PET-OMat-S (machine-learned potential) gives CoPdNi2Ge4 in #6 (remark: without LO-TO splitting) a highest zone-center phonon of 272 cm-1.
PBEsol gives Fe3CoPd2 in P3m1 (on the lattice of Fe3CoMn2) (remark: doubtful) a magnetic moment of 0.40 μB/atom.
MACE-MPA-0 (machine-learned potential) predicts that Bi4AsO4Br in #12 has a volume of 20.0 Å³/atom.
PBEsol predicts that cubic cesium cadmium chloride in #221 ((001) plane strained biaxially by +3%, remaining dimensions unchanged) (remark: without LO-TO splitting) has a highest zone-center phonon of 225 cm-1.
MACE-MPA-0 (machine-learned potential) gives SnGe3Te4 in #12 (remark: without LO-TO splitting) a highest zone-center phonon of 154 cm-1.
PBEsol gives Ga2NAs in P-4m2 a volume of 16.4 Å³/atom.
PET-MAD-S 1.6 (machine-learned potential) predicts that In2NAs in #115 has an elastic constant C44 of 41.84 GPa, a Poisson's ratio (Hill average) of 0.327, a Vickers hardness (empirical estimate) of 5.148 GPa, a longitudinal speed of sound in a polycrystal of 4.606 km/s, a transverse speed of sound in a polycrystal of 2.335 km/s and an elastic Debye temperature of 281.8 K.
SCAN gives WCrO4 in #65 a magnetic moment of 0.00 μB/atom.
AM05 gives Y2Cl3 (yttrium sesquichloride) in #12 a computed band gap of 0.71 eV. When it is measured, the optical gap is 1.14 eV (at room temperature, from optical reflectance, on a pressed powder).
PBEsol gives Pb2GeSn in #115 (remark: without LO-TO splitting) a highest zone-center phonon of 173 cm-1.
PET-OMat-S (machine-learned potential) predicts that LiPt7 in #225 (uniaxially strained by -0.8% along [110]) has an energy relative to the unstrained cell of 0.618 meV/atom and a uniaxial stress, positive in tension of -1.696 GPa.
PBE+D3(BJ) predicts that Sn4GeS5Se5 in #156 (-1.5% biaxial strain parallel to (0001)) has a strain normal to the (0001) plane of 1.522 %.
HSEsol predicts that YInN2 in #156 (cell parameters taken from ScInN2) has a computed smallest direct gap of 2.128 eV.
PBEsol gives HfGeO4 (hafnium germanate) in #115 a computed band gap of 0.95 eV.
LDA gives Zn2SeTe in #166 a formation energy of -0.27 eV/atom.
SevenNet-0 (machine-learned potential) predicts that BaSrRu2O6 in Imm2 (+0.5% biaxial strain in the (001) plane) has a volume of 13.1 Å³/atom.
PET-MAD-S 1.6 (machine-learned potential) gives CdPb4Se5 in #119 a formation energy of -0.49 eV/atom.
AM05 gives Pb2ZrTiO6 (PZT 50/50) in #160 (uniaxially strained by -2% along [0001]) a hole mass (harmonic mean over directions) of 0.577 m_e.
PW91 predicts that SnC3 in #115 (uniaxial [001] strain of +1.6%, laterally clamped) has a computed smallest direct gap of 0.652 eV.
PET-MAD-S 1.6 (machine-learned potential) predicts that Sn3Si in P-6m2 has a formation energy of 0.11 eV/atom.
rigid-ion Morse (force field) gives SrAl2TiO6 in #44 ((010) plane strained biaxially by -3%, remaining dimensions unchanged) an energy relative to the unstrained cell of 27.79 meV/atom and a mean in-plane stress, positive in tension of -15.34 GPa.
PBEsol gives MnFeSi in #194 (cell parameters taken from MnFeGe) a magnetic moment of 0.90 μB/atom.
r2SCAN gives an atomically thin sheet of GaOCl (gallium oxychloride) an electron affinity of 6.67 eV.
PBE gives GeSi5C6 in #156 a density of 3.637 g/cm³, a mean distance to the nearest neighbour of 1.905 Å, a lattice constant a of 3.129 Å, a lattice constant c of 15.36 Å and a mean distance from the Ge site to its 4 nearest neighbours of 1.962 Å.